{"formula": "Pb3Hg2SSe4", "sg": "R3m", "xc": "BEEF-vdW", "enthalpy of formation [eV atom⁻¹]": -0.28}
{"formula": "MgIn3O", "sg": "No. 221", "xc": "TM", "volume per atom [Å³/atom]": 21.6}
{"formula": "InBiO4", "sg": "P2/c", "xc": "DFT (r2SCAN)", "enthalpy of formation [eV atom⁻¹]": -1.30}
{"formula": "SiO2", "sg": "C2", "case": "-1.5% uniaxial strain along [100]", "xc": "DFT (r2SCAN)", "calculated lowest direct band-gap energy E_dir [eV]": 6.553, "lab value": "unstrained SiO2 (P42/mnm): optical gap = 8.75 eV (single crystal, 290 K, optical absorption threshold)"}
{"formula": "NbVPd8", "sg": "Cmmm", "xc": "DFT (PBEsol)", "remark": "without LO-TO splitting", "highest optical phonon frequency at Γ [cm-1]": 254}
{"formula": "ordered Sn0.25Si0.75", "sg": "No. 42", "xc": "hybrid DFT (HSE06)", "calculated band-gap energy [eV]": 0.63}
{"formula": "Ca4In", "sg": "No. 87", "xc": "hybrid DFT (HSE06)", "K_0 [GPa]": 21}
{"formula": "MgMoCl6", "sg": "No. 148", "xc": "optB88-vdW", "volume per atom [Å³/atom]": 22.6}
{"formula": "Cd3Hg2S5", "sg": "R3m", "xc": "hybrid DFT (HSE06)", "enthalpy of formation [eV atom⁻¹]": -0.57}
{"formula": "ordered Mg0.25Zn0.75F2", "sg": "No. 71", "xc": "DFT (PBEsol)", "remark": "doubtful", "harmonic mean of the directional hole effective masses [mₑ]": 1.937}
{"formula": "NiZnSi", "sg": "No. 47", "xc": "DFT (PBEsol)", "lowest ω_opt(Γ) (< 0 if imaginary) [cm-1]": 81.85}
{"formula": "ordered Ca0.25Sr0.75S", "sg": "No. 65", "xc": "hybrid DFT (HSE06)", "calculated lowest direct band-gap energy E_dir [eV]": 3.439}
{"formula": "Ti3MoSi2", "sg": "Cmmm", "xc": "DFT (r2SCAN)", "calculated band-gap energy [eV]": 0.00}
{"formula": "TiGeP2O", "sg": "No. 9", "xc": "hybrid DFT (HSE06)", "remark": "without LO-TO splitting", "highest optical phonon frequency at Γ [cm-1]": 771}
{"formula": "C11b Ti2Pd", "xc": "DFT (r2SCAN)", "lattice parameter a [Å]": 3.101, "c [Å]": 9.937, "density ρ [g/cm³]": 7.024, "average nearest-neighbour interatomic distance [Å]": 2.733, "lab value": "a = 3.09, c = 10.04 Å (C11b)"}
{"formula": "indium(III) antimonide", "case": "[001] axis strained uniaxially by -1.2%", "xc": "WC", "E_strain [meV per atom]": 0.512, "uniaxial tensile stress (negative in compression) [GPa]": -0.383}
{"formula": "ordered Sc0.75In0.25N", "sg": "No. 47", "xc": "DFT (PBEsol)", "K_0 [GPa]": 204}
{"formula": "Ga5P3Sb2", "sg": "R3m", "case": "+2% biaxial strain in the (11-20) plane", "xc": "DFT (PBEsol)", "volume per atom [Å³/atom]": 24.0}
{"formula": "LiLa2AuO2Se2", "sg": "No. 115", "case": "(001) biaxial strain, ε = +2.4%", "xc": "DFT (r2SCAN)", "relative change in the (001) interplanar spacing [%]": -2.758}
{"formula": "SrGeAs2O8", "sg": "No. 12", "xc": "hybrid DFT (HSE06)", "K_0 [GPa]": 71}
{"formula": "Nb4CuGa", "sg": "No. 97", "xc": "DFT (PBEsol)", "remark": "without LO-TO splitting", "highest optical phonon frequency at Γ [cm-1]": 289}
{"formula": "NaAlSe2", "sg": "No. 15", "case": "(001) biaxial strain, ε = -0.8%", "xc": "r2SCAN-L", "calculated band-gap energy [eV]": 3.09}
{"formula": "MoAg2", "sg": "R-3m", "xc": "RPA@r2SCAN", "enthalpy of formation [eV atom⁻¹]": 0.40}
{"formula": "AlGaTe5", "sg": "No. 82", "xc": "DFT (r2SCAN)", "enthalpy of formation [eV atom⁻¹]": -0.35}